Compound	Symmetry	Case	Functional	Remark	Result	observed
W3Te5Se	Cm, no. 8	-	r2SCAN+rVV10	-	formation energy -0.2 eV/atom	-
ScInW2N6	Pm, no. 6	-2% isotropic strain within the (100) plane	HSE06	-	lowest optical phonon at the zone centre (negative if imaginary) 59.52 cm⁻¹	-
Cu7Al	Fm-3m, no. 225	-	vdW-DF3-opt1	-	density of states within about 0.2 eV of the Fermi level 0.262 states/eV per atom	-
HfPt2Se6	R-3, no. 148	-	HSE06+D3(BJ)	-	calculated band gap 1.0 eV	-
1T-tin diselenide	-	[11-20] axis strained uniaxially by +3%	rVV10	-	lowest optical phonon at the zone centre (negative if imaginary) 114.5 cm⁻¹	-
Nb3CuAu2Zn6	Cmmm	-1.2% uniaxial strain along [010]	r2SCAN	-	density of states within about 0.4 eV of the Fermi level 0.379 states/eV per atom; energy relative to the unstrained cell 0.433 meV/atom; uniaxial stress, positive in tension -0.860 GPa	-
Sc2ZnGeN4	I-4	-	r2SCAN	doubtful	hole mass (harmonic mean over directions) 3.296 m_e	-
Al4NP2As	P-4m2, no. 115	fixed Ga4NP2As cell	PBEsol	doubtful	static dielectric constant 13	-
Hf3ScCo2	Fmm2, no. 42	-	optB88-vdW	doubtful: it includes the strain energy of another functional's geometry	energy of mixing from Sc2Co and Hf2Co in the I4/mcm structure 14.29 meV/atom	-
Ga3AlP2As2	R3m, no. 160	-	DD-r2SCANH	-	calculated band gap 2.1 eV	-
GeMoTe3	R-3, no. 148	-	HSE06	doubtful	calculated band gap 0.5 eV	-
CsZnInF6	P312, no. 149	-	r2SCAN	without LO-TO splitting	highest zone-center phonon frequency 481 cm-1	-
Sr2NiCu	Amm2	-	r2SCAN	-	formation energy 0.0 eV/atom	-
In4AsN3	Pm-3m, no. 221	-	rev-vdW-DF2	-	volume 16 Å³/atom	-
MgPbSn2Te4	P2/m	+1.5% biaxial strain in the (001) plane	HSE06	-	calculated band gap 0.2 eV	-
TaNbRu4Cu2	I4/mmm	-	PBEsol	-	elastic constant C33 338.3 GPa; elastic constant C44 162.2 GPa; Poisson's ratio (Hill average) 0.313; longitudinal speed of sound in a polycrystal 5.845 km/s; transverse speed of sound in a polycrystal 3.052 km/s; elastic Debye temperature 423.9 K	-
BaCuGe3	Fmm2	-	HSE06	-	density of states within about 0.4 eV of the Fermi level 0.194 states/eV per atom	-
LaTaO4 (lanthanum tantalate)	I41/a, no. 88	+1.2% isotropic strain within the (001) plane	PET-OMat-S (machine-learned potential)	-	volume 15 Å³/atom	unstrained LaTaO4 (Cmc21): volume = 13.63 Å³/atom (diffraction)
ScAgZnAl	F-43m	on the lattice of ScCuZnAl	r2SCAN	-	lowest optical phonon at the zone centre (negative if imaginary) 147.1 cm⁻¹; electron-phonon coupling constant λ 0.259; electrons' mean free path at 300 K 12.88 nm	-
Sc3InN4	Pm-3m, no. 221	-	GW (G0W0@HSE06)	-	calculated smallest direct gap 1.659 eV	-
ZnHfO3	R-3, no. 148	-	DD-RSH-CAM	-	calculated smallest direct gap 7.260 eV	-
MgIn2TiO6	R3, no. 146	-	HSE06	-	lowest optical phonon at the zone centre (negative if imaginary) 135.6 cm⁻¹	-
hexagonal vanadium disilicide	-	-1% isotropic strain within the (11-20) plane	PBEsol	-	lowest optical phonon at the zone centre (negative if imaginary) 155.8 cm⁻¹	-
La5ScIn2N2	I4/mmm, no. 139	-	PBEsol	-	lowest optical phonon at the zone centre (negative if imaginary) 35.28 cm⁻¹	-
LiCa4P3N6	Im-3m, no. 229	fixed LiCa4B3N6 cell	PBEsol	-	lowest optical phonon at the zone centre (negative if imaginary) -630.9 cm⁻¹	-
HgZnSn2Sb4	I-4, no. 82	-	LDA	without LO-TO splitting	highest zone-center phonon frequency 201 cm-1	-
Sc3Ir2Ag	Cmmm, no. 65	-	r2SCAN+rVV10	-	volume 17 Å³/atom	-
MnPd2Pb	Fm-3m, no. 225	-	PET-OMat-S (machine-learned potential)	without LO-TO splitting	highest zone-center phonon frequency 147 cm-1	-
Ti2GaN	R-3m, no. 166	applied [1-100]–[0001] shear of +1.5%	HSE06	-	calculated band gap 0.0 eV	-
β-zinc pyrophosphate	-	-	SCAN	-	calculated band gap 4.4 eV	-
Rb2GaF5	P4/mmm, no. 123	-	r2SCAN	-	calculated band gap 6.7 eV	-
Sr2ScAgF8	I4/mmm, no. 139	-	HSE06	-	calculated band gap 5.3 eV	-